First-principles data

Task: estimate the DFT (LDA) result for Al4C2Ge in R3m (at 8 GPa).
Answer: density of states within about 0.2 eV of the Fermi level 0.366 states/eV per atom

Task: estimate the MACE-MPA-0 (machine-learned potential) result for ordered Ta1.5Nb1.5CS2 in P-3m1.
Answer: lowest optical phonon at the zone centre (negative if imaginary) 15.95 cm⁻¹

Q: What does DFT-PBE give for mercury (Hg) in R-3m (remark: doubtful)?
A: The volume is 29.5 Å³/atom.
In experiments on Hg (P21/c), the volume is 45.13 Å³/atom (diffraction).

Task: estimate the RPBE result for strontium zirconium selenide (SrZrSe3) in P6_3/mmc (at 1.5 GPa) (remark: doubtful).
Answer: density of states within about 0.2 eV of the Fermi level 0.215 states/eV per atom

Task: estimate the DFT-r2SCAN result for MoTa2 in P-3m1 (on the lattice of NbTa2).
Answer: density of states within about 0.2 eV of the Fermi level 0.968 states/eV per atom

Task: estimate the DFT-PBE result for Pb2SnTiO6 in P4mm (-4.5% biaxial strain in the (001) plane).
Answer: energy relative to the unstrained cell 2.205 meV/atom and mean in-plane stress, positive in tension -2.420 GPa

Task: estimate the DFT-PBEsol result for Rh3Pb2Se2 in R-3m (at 8 GPa).
Answer: change in volume -6.544 %

Q: What does DFT-PBE give for PbRuO3 in Pm-3m?
A: The density of states within about 0.2 eV of the Fermi level is 0.537 states/eV per atom, the spin polarisation near the Fermi level is -8.50 % and the largest spin moment on one atom is 1.033 μB.

Q: What does rigid-ion Morse (force field) give for ordered Ge0.5Si0.5O2 in P-6m2?
A: The volume is 18.9 Å³/atom.

Q: What does DFT-PBE give for Li2Fe3TeO8 in P63mc (+4.5% biaxial strain in the (0001) plane)?
A: The lattice constant a is 6.223 Å, the lattice constant c is 9.583 Å, the density is 4.515 g/cm³, the mean distance to the nearest neighbour is 1.981 Å, the shortest distance from O to its first shell of neighbours is 1.858 Å and the longest distance from O to its first shell of neighbours is 2.183 Å.

Q: What does SevenNet-l3i5 (machine-learned potential) give for FePtNi2 in R-3m?
A: The lowest optical phonon at the zone centre (negative if imaginary) is 76.62 cm⁻¹.

Q: What does Vashishta (force field) give for 4H-silicon carbide (at 12 GPa, started as P63mc (form 1))?
A: The volume is 9.8 Å³/atom.
Experimentally, SiC (24-layer polytype, R3m) at ambient pressure has a volume of 10.37 Å³/atom (diffraction).

Q: What does MACE-MPA-0 (machine-learned potential) give for BGaAlP3 in Imm2 (remark: without LO-TO splitting)?
A: The top optical phonon is 488 cm-1.

Task: estimate the EAM (force field) result for AgNi in P3m1.
Answer: bulk modulus 116 GPa

Q: What does DFT-PBE give for ordered HgS0.5Te0.5 in P4/mmm (on the lattice of Eu2STe)?
A: The mean distance to the nearest neighbour is 3.109 Å and the mean distance from the Hg site to its 6 nearest neighbours is 3.111 Å.

Q: What does DFT-PBEsol give for anatase HfO2 in I41/amd (-1% biaxial strain in the (001) plane)?
A: The lattice constant a is 3.933 Å, the lattice constant c is 10.60 Å, the density is 8.526 g/cm³, the mean distance to the nearest neighbour is 2.035 Å, the shortest distance from Hf to its first shell of neighbours is 2.035 Å and the longest distance from Hf to its first shell of neighbours is 2.126 Å.
In the lab, unstrained HfO2 (phase not stated) shows a density of 10.108 g/cm³ (X-ray diffraction).

Q: What does DFT-PBE give for Ca2ScNbO6 in P4/mmm?
A: The calculated smallest direct gap is 1.489 eV.

Q: What does MACE-MPA-0 (machine-learned potential) give for Zr2TiN3 in P-3m1?
A: The elastic constant C44 is 144.0 GPa, the Poisson's ratio (Hill average) is 0.283, the longitudinal speed of sound in a polycrystal is 8.056 km/s, the transverse speed of sound in a polycrystal is 4.435 km/s and the elastic Debye temperature is 654.6 K.

Task: estimate the DFT-PBEsol result for CaMg4Nd in R3m.
Answer: volume 27.2 Å³/atom

Q: What does DFT-PBEsol give for TiCrP in P-62m?
A: The lattice constant a is 6.344 Å, the lattice constant c is 3.200 Å, the density is 5.843 g/cm³ and the mean distance to the nearest neighbour is 2.379 Å.
Measurements on TiCrP (P-62m) find a = 6.4, c = 3.29 Å (diffraction).

Q: What does DFT-PBE give for rhombohedral Al4C3 in R-3m (+3% biaxial strain in the (0001) plane)?
A: The lattice constant a is 3.454 Å, the lattice constant c is 24.91 Å, the density is 2.786 g/cm³, the mean distance to the nearest neighbour is 1.996 Å, the shortest distance from Al to its first shell of neighbours is 1.926 Å and the longest distance from Al to its first shell of neighbours is 2.148 Å.
As measured, unstrained Al4C3 (D7_1 type, R-3m) has a = 3.33, c = 24.98 Å. As measured, unstrained Al4C3 (hexagonal, R-3m) has a density of 2.99 g/cm³.

Task: estimate the DFT (LDA) result for NiFe in R-3m.
Answer: energy of formation 0.01 eV/atom

Q: What does DFT-r2SCAN give for VTi3Si2Ge2 in Pm?
A: The shortest distance from Ge to its first shell of neighbours is 2.526 Å and the longest distance from Ge to its first shell of neighbours is 2.944 Å.

Task: estimate the DFT-PBEsol result for PdPtNi2 in P4mm.
Answer: calculated band gap 0.00 eV